Calculated properties

rVV10 run on Sn2GeS2Se4 (C2/m) finished: atomic volume = 25 Å3/atom
HSE06 run on Cu2GeS3 (Imm2), (100) surface, 3.7 Å film finished: calculated electronic band gap = 1.9 eV [measured: bulk Cu2GeS3 (Cc): band gap = 1.59 eV (exciton photoluminescence)]
r²SCAN run on Ag1 Cu1 La1 Y1 (F-43m, no. 216), Gd_Y, 1 in 8 finished: average DOS within approximately ±0.4 eV of the Fermi level = 0.803 states/eV per atom, spin polarisation in the vicinity of the Fermi level = 2.28 %, M_tot per cell = 7.262 μB, largest on-site spin moment = 7.275 μB
rev-vdW-DF2 run on Bi3 Ge2 Sb1 Te8 (Cm, no. 8) finished: mean separation ⟨d⟩ between antimony and its 6 closest neighbors = 3.113 angstrom, mean separation ⟨d⟩ between bismuth and its 6 closest neighbors = 3.158 angstrom
r²SCAN run on quadruple perovskite YMn3Al4O12, Zn_Mn, 1 in 6 (remark: not the ground state; doubtful) finished: M_tot per cell = 19 μB
r2SCAN+SOC run on Au3 Cu1 (Pm-3m, no. 221), Ga_Cu, 25% Ga finished: average DOS within approximately ±0.4 eV of the Fermi level = 0.313 states/eV per atom
CAM-B3LYP run on Ag1 Br1 O2 Sr2 (R-3m, no. 166), Cd_Ag, 1 in 4 finished: calculated maximum bandgap in the neighbourhood of the Fermi energy = 3.179 eV, calculated energy gap between occupied and unoccupied states = 2.976 eV, M_tot per cell = 1 μB, largest on-site spin moment = 0.164 μB
r2SCAN+D3(BJ) run on NiAs-type SnCu (P63/mmc), Pd substituting for Sn, 1 in 16 finished: substitution energy = 0.5 eV
PET-MAD-S 1.6 (machine-learned potential) run on Au2 K1 Rb1 (Amm2, no. 38), (110) surface, 10.0 Å film finished: γ_surf = 0.2 J/m^2
HISS run on Ru1 V3 (Fm-3m, no. 225), (110) surface, 4.2 Å film finished: calculated electronic band gap = 0.0 eV
GW (G0W0@r2SCAN) run on Cd2 Hg1 Te3 (Cc, no. 9) finished: calculated electronic band gap = 0.9 eV
r²SCAN run on Cu4C4N4SeS3 (R3m) finished: ΔHf = 0.1 eV/atom
HSEsol run on Ag1 Au4 Ga2 La1 (R-3m, no. 166), (11-20) surface, 4.4 Å film finished: work function Φ = 4.1 eV
optB88-vdW run on RbCO2 (Pbam) finished: calculated maximum bandgap in the neighbourhood of the Fermi energy = 3.061 eV, calculated energy gap between occupied and unoccupied states = 3.061 eV
PBEsol run on Ca1 Cu2 Si1 (R-3m, no. 166), (10-10) surface, 3.5 Å film finished: average DOS within approximately ±0.2 eV of the Fermi level = 0.406 states/eV per atom
PBEsol run on Co8 Fe1 Ni2 Ru5 (I-42m, no. 121) finished: total magnetic moment per atom = 0.5 Bohr magnetons per atom
HSE06 run on Ni2 Pt1 Zr2 (P4/mbm, no. 127), (100) surface, 10.3 Å film (remark: doubtful: it includes the strain energy of another functional's geometry) finished: γ_surf = 2.1 J/m^2
PBEsol run on Pd1 Te4 V1 (Cm, no. 8), two-dimensional crystal, 1 layer finished: average DOS within approximately ±0.2 eV of the Fermi level = 0.830 states/eV per atom, largest on-site spin moment = 0.000 μB
optB88-vdW run on HfZrGa2 (I-4m2), (001) surface, 10.1 Å film finished: average DOS within approximately ±0.2 eV of the Fermi level = 0.462 states/eV per atom
PBEsol run on Ca2 Sr5 (C2/m, no. 12) finished: average DOS within approximately ±0.2 eV of the Fermi level = 1.254 states/eV per atom, GH = 6.35 GPa, polycrystalline Young's modulus (Hill) = 16.47 GPa, ν_VRH = 0.297, longitudinal sound velocity vl (polycrystalline) = 2.945 km s⁻¹, aggregate shear-wave velocity VS = 1.582 km s⁻¹
PBEsol run on Cd9Al2Zn13O24 (P3), far pair (remark: doubtful: the moment doesn't fit the electron count, so bands are partly filled on this k-mesh) finished: M_tot per cell = 0.847 μB, largest on-site spin moment = 0.024 μB
PBEsol run on Fe1 Ni3 Pd1 Zr1 (R3m, no. 160) finished: ΔHf = -0.3 eV/atom
HSE06 run on CaPd4Ga6 (P-6m2) finished: atomic volume = 17 Å3/atom
PBEsol run on Ag5 La4 Pd2 (P2/m, no. 10), (100) surface, 7.4 Å film finished: calculated electronic band gap = 0.0 eV
PBEsol run on TmZnSn2 (P4/nmm) finished: atomic volume = 22 Å3/atom
HSEsol run on Al1 Ge1 Ni1 (F-43m, no. 216), (110) surface, 9.9 Å film finished: work function Φ = 4.8 eV
PBEsol+DMFT run on D03 Fe3Ge, Cr_Fe (next to 8 Fe), 1 in 24 finished: maximum long-time d-shell magnetic moment in the paramagnetic phase = 2.403 μB, largest unscreened (instantaneous) d-shell local moment = 2.895 μB
PET-OMat-S (machine-learned potential) run on Ag1 Ni2 Zr2 (P4/mbm, no. 127) finished: ΔHf = -0.4 eV/atom
rev-vdW-DF2 run on B1 Se2 Ta2 (R-3m, no. 166), two-dimensional crystal, 1 layer finished: average DOS within approximately ±0.2 eV of the Fermi level = 0.347 states/eV per atom
HSE06 run on Br6 Ge1 Sc1 Tl1 (P312, no. 149), (11-20) surface, 10.5 Å film finished: average distance from each atom to its closest neighbor = 2.657 angstrom, distance between the top and bottom atomic planes of the slab = 10.44 angstrom, min. internuclear distance = 2.491 angstrom
LDA run on Mn1 N1 (I4/m, no. 87), (110) surface, 5.3 Å film finished: work function Φ = 5.5 eV
PBEsol run on Zr2MoCu (Fm-3m), neutral Mo vacancy, 32-atom cell, from the pure elements finished: formation energy = 0.6 eV